First-principles data

Q: What does AM05 give for Hf3Sb (Pm-3n)?
A: The volume is 21 Å³/atom.

Q: What does PET-OMat-S (machine-learned potential) give for Al1 Ni1 Rh2 (P4/mmm, No. 123)?
A: The volume is 13 Å³/atom.

Q: What does r²SCAN give for Mo1 Pd2 (I4/mmm, No. 139)?
A: The volume is 15 Å³/atom.

Q: What does r²SCAN give for Ni2CuAl (Fmmm)?
A: The volume is 11 Å³/atom.

Task: estimate the rVV10 result for Rh5 Zn1 (P4/mmm, No. 123).
Answer: volume 14 Å³/atom

Q: What does LDA give for Al1 N3 P3 Sb5 (P3m1, No. 156) (remark: doubtful: it relaxed to a cell whose proportions differ from the given one's by over 8%)?
A: The volume is 22 Å³/atom.

Task: estimate the PBE0-1/3 result for Br2 K1 Li4 N1 (R3̄m, No. 166).
Answer: volume 18 Å³/atom

Task: estimate the r²SCAN result for BaTa2As2O11 (R-3m) (+2.4% biaxial strain in the (11-20) plane).
Answer: volume 16 Å³/atom

Task: estimate the HSE06+D3 result for GeCl₄ (germanium tetrachloride) (I4̄2m, No. 121).
Answer: volume 33 Å³/atom
Experiment gives GeCl4 (P21/c) a volume of 29.76 Å³/atom (193 K, diffraction).

Task: estimate the r²SCAN result for wurtz-stannite copper zinc silicon sulfide ([001] axis strained uniaxially by +1.5%).
Answer: volume 18 Å³/atom
Experimentally, unstrained Cu2ZnSiS4 (Pmn21) has a volume of 18.26 Å³/atom (296 K, diffraction).

Task: estimate the r2SCAN+D3(BJ) result for Ir1 La2 Ni1 (R3m, No. 160).
Answer: volume 27 Å³/atom

Task: estimate the r²SCAN result for TiNb2Mo3 (Cmm2) (+3.6% biaxial strain in the (100) plane).
Answer: volume 17 Å³/atom